Simulation summary

B2AsBi (R3m) (lattice parameters set to B2AsSb values) was studied in r²SCAN, where its calculated Eg equals 0.2 eV. COS (R3m) was studied in DD-r2SCANH, where its calculated Eg equals 8.6 eV. In3AsSb2 (P-3m1) (uniaxially strained by -0.8% along [0001]) was studied in GGA-PBEsol, where its calculated Eg equals 0.0 eV. ordered Zr0.5Ti0.5Co (Fm-3m) ((111) in-plane biaxial strain of -0.8%) was studied in GGA-PBEsol, where its calculated Eg equals 0.0 eV. Within GGA-PBEsol, PtZr3S6Se2 (R-3m) (uniaxially strained by -0.8% along [0001]) (remark: doubtful: the gap is so narrow that the bands may be crossed or inverted) is found to have a calculated Eg of 0.0 eV. V3TeSe5 (Cm) was studied in HSE06+D3(BJ), where its calculated Eg equals 0.0 eV. Within r²SCAN, SnSeS (P2/m) is found to have a calculated Eg of 0.0 eV. In the lab, SnSeS (alloy, P-3m1) shows a band gap of 1.59 eV (nanostructure, diffuse reflectance). Within r2SCAN+SOC, YZn4Ga2 (Cmmm) (under 5 GPa) is found to have a calculated Eg of 0.0 eV. Within r2SCAN+D4, C14H8S6 (P21/c) (under 4 GPa) is found to have a calculated Eg of 0.8 eV. Within M06-SX, Cs3H2F (Cmcm) is found to have a calculated Eg of 3.6 eV. BaCa3Rh6Cu2 (R3m) (uniaxially strained by -3.6% along [0001], zero transverse strain) was studied in r2SCAN+SOC, where its calculated Eg equals 0.0 eV. C7H13Cl2N (P212121) (at 2 GPa) was studied in HSE06+D3(BJ), where its calculated Eg equals 6.6 eV. Within HSE, hexagonal TaB2 (+1.2% [0001]/[11-20] shear strain) is found to have a calculated Eg of 0.0 eV. As measured, unstrained TaB2 (P6/mmm) has a band gap of 0 eV (metallic, no gap). Within BLYP, Sn2Cd6Se6TeS (Imm2) (lattice parameters set to Sn2Ge6Se6TeS values) is found to have a calculated Eg of 0.0 eV. Within TM, TiRu2Si (Fm-3m) (-0.5% uniaxial strain along [110]) is found to have a calculated Eg of 0.0 eV. In the lab, unstrained TiRu2Si (Fm-3m) shows a band gap of 0.24 eV (polycrystal). Within DD-r2SCANH, PbAt2 (R-3m) is found to have a calculated Eg of 2.5 eV.